* cubic strontium difluoride (No. 225): PBEsol electronic contribution to the dielectric constant 2.29; vs experiment: electronic permittivity = 2.08 (square of refractive index, labelled sodium D line)
* Fe3Al (Fm-3m): HSE06 average volume per atom 12.9 Å^3/atom
* A15 AlMo₃ (No. 223), at the r2SCAN geometry: RPA E_coh 5.80 eV per atom
* Mo₂Zr Laves phase: HSEsol lattice parameter a 7.513 Å; vs experiment: a = 7.598 Å (Laves)
* AlB2-type MnB2 (P6/mmm): r2SCAN average volume per atom 7.9 Å^3/atom; vs experiment: volume = 7.93 Å³/atom (diffraction)
* perovskite lanthanum rhodium oxide: r2SCAN+rVV10 heat of formation -2.45 eV per atom
* CdI2-type germanium(II) iodide (No. 164): r2SCAN E_coh 2.44 eV per atom; vs experiment: cohesive energy = 2.31 eV per atom (heats of formation)
* scheelite calcium wolframate: BLYP electronic contribution to the dielectric constant 3.63; vs experiment: electronic permittivity = 3.65 (scheelite, in the basal plane)
* dilithium hexafluorozirconate (Li₂ZrF₆) (No. 162): r2SCAN+D3 (remark: the highest of several in any direction) zone-center LO phonon frequency 642 1/cm
* hexagonal pentatitanium trisilicide: vdW-DF2 orientation-averaged shear modulus G 79.7 GPa, Young's modulus (isotropic average) 197 GPa, ν (polycrystalline) 0.233, C11 244 GPa, C12 99.3 GPa, C13 46.5 GPa; vs experiment: shear modulus = 96 GPa (single crystal, Hill average of elastic constants measured by resonance), Young's modulus = 225 GPa (Mn5Si3 type), Poisson's ratio = 0.22 (hexagonal D88 (Mn5Si3 type), single crystal, derived from measured single-crystal elastic constants), C11 = 285 GPa (hexagonal Ti5Si3, 298 K), C12 = 106 GPa (single crystal, rectangular parallelepiped resonance), C13 = 53.4 GPa (single crystal, rectangular parallelepiped resonance)
* Co3Al2Si3O12 (Ia-3d): B3LYP lattice parameter a 11.542 Å; vs experiment: a = 11.46 Å (diffraction)
* ilmenite NiTiO3 (R-3): RPBE (remark: in its own antiferromagnetic order) magnetic moment 0.00 μB/atom; vs experiment: saturation moment per atom = 0.446 μB (in a saturating field, 1.5 K, pulsed-field magnetisation)
* A15 PbNb₃: MS2 average volume per atom 18.9 Å^3/atom; vs experiment: volume = 18.96 Å³/atom (diffraction)
* fergusonite samarium orthoniobate: HSE06+D3 (remark: 4f levels left out) theoretical direct gap Eg^dir 5.44 eV; vs experiment: band gap = 4.95 eV (monoclinic fergusonite, powder, UV-vis diffuse reflectance)
* cubic CaTiO3 (Pm-3m): r2SCAN0 theoretical band gap 4.53 eV; vs experiment: CaTiO3 (Pnma): band gap = 3.4 eV
* Ba₂B₆O₁₃H₄ (No. 4): LAK average volume per atom 10.1 Å^3/atom; vs experiment: volume = 9.86 Å³/atom (296 K, diffraction)
* Cs2HgSn3S8 (P212121): r2SCANh theoretical direct gap Eg^dir 2.82 eV; vs experiment: band gap = 2.72 eV (orthorhombic)
* Heusler Ru2MnGa (Fm-3m): vdW-DF3-opt2 (remark: in its own antiferromagnetic order) magnetic moment 0.00 μB/atom
* rubidium tetrachlorocuprate(II) (Rb₂CuCl₄) (No. 64): revPBE+D3 orientation-averaged shear modulus G 7.11 GPa, Young's modulus (isotropic average) 18.5 GPa, ν (polycrystalline) 0.304, C11 39.8 GPa, C12 9.9 GPa, C13 9.9 GPa
* CaC2-type gadolinium dicarbide: r2SCAN spin moment at the Gd site 6.93 Bohr magnetons
* tetragonal barium molybdate(VI), at the r2SCAN geometry: DD-RSH-CAM with spin-orbit coupling theoretical band gap 7.44 eV; vs experiment: optical gap = 4.47 eV (scheelite, powder, ball-milled 30 min at 850 rpm, crystallite size 27 nm, UV-Vis absorption)
* wurtzite-derived beryllium silicon nitride: optB86b-vdW incompressibility 225 GPa
* Pb₃Zr₅ (No. 193): BLYP average volume per atom 25.0 Å^3/atom; vs experiment: volume = 23.04 Å³/atom (diffraction)
* D022 titanium trialuminide: vdW-DF3-opt2 lattice parameter a 3.826 Å, c 8.591 Å; vs experiment: a = 3.85, c = 8.6 Å (TiAl3 type (DO22))
* gadolinium orthoaluminate perovskite (No. 62): LDA incompressibility 211 GPa; vs experiment: bulk modulus = 191 GPa (orthorhombic perovskite, single crystal, single-crystal XRD)
* Bi2CdS4 (C2/m), on the r2SCAN+rVV10 structure: PBE0 theoretical band gap 2.60 eV
* pyrite-type manganese disulphide: BLYP lattice parameter a 6.160 Å; vs experiment: a = 6.1 Å (cubic)
* Cr2N (P-31m): r2SCAN+D4 theoretical band gap 0.00 eV; vs experiment: band gap = 0 eV (metallic, no gap)
* PbTl₄Te₃ (No. 140): HSE06 theoretical band gap 0.40 eV; vs experiment: band gap = 0.19 eV (tetragonal, single crystal, ellipsometry / UV-vis diffuse reflectance)
* half-Heusler CoHfSb: RPBE heat of formation -0.64 eV per atom
* Yb2CdS4 (Fd-3m): r2SCAN0 (remark: in its own antiferromagnetic order) magnetic moment 0.00 μB/atom
* inverse Heusler CoFe₂Si (No. 216): OFR2 lattice parameter a 5.545 Å; vs experiment: a = 5.64 Å (polycrystal, 295 K, powder X-ray diffraction)